First-principles data

DFT-HSE06 run on gamma-Ni3Mo finished: cell volume per atom = 11.4 Å³/atom [experiment: volume 11.90 Å³/atom (diffraction)]
PET-OMat-S (machine-learned potential) run on hexagonal ZrSc3 (#187) finished: ΔEf = 0.00 eV per atom
DFT-PBEsol run on rhombohedral ScSbNi2O6 (#146), -1.5% equibiaxial strain in (11-20) (remark: not the ground state) finished: cell volume per atom = 10.5 Å³/atom
DFT-r2SCAN run on trigonal Al2GaP2As (#156), 1 GPa finished: cell volume per atom = 20.9 Å³/atom
SevenNet-0 (machine-learned potential) run on orthorhombic CdBa2Sb2 (#36) finished: cell volume per atom = 39.7 Å³/atom
OFR2 run on hexagonal Zr2S (#194), uniaxial ε_[0001] = +1.5%, ε⊥ = 0 finished: density of electronic states g(E) within roughly 0.2 eV on either side of the Fermi level = 0.463 states/eV per atom, E(ε) − E(0) = 3.636 meV atom⁻¹, uniaxial stress (+ tensile, − compressive) = 3.873 GPa
DFT-PBEsol run on Cu2GeO2 (C2/c) finished: static relative permittivity = 25.0
r2SCAN+D3(BJ) run on monoclinic ZrLi2RbCsSe4 (#3) finished: theoretical minimum direct band gap = 2.855 eV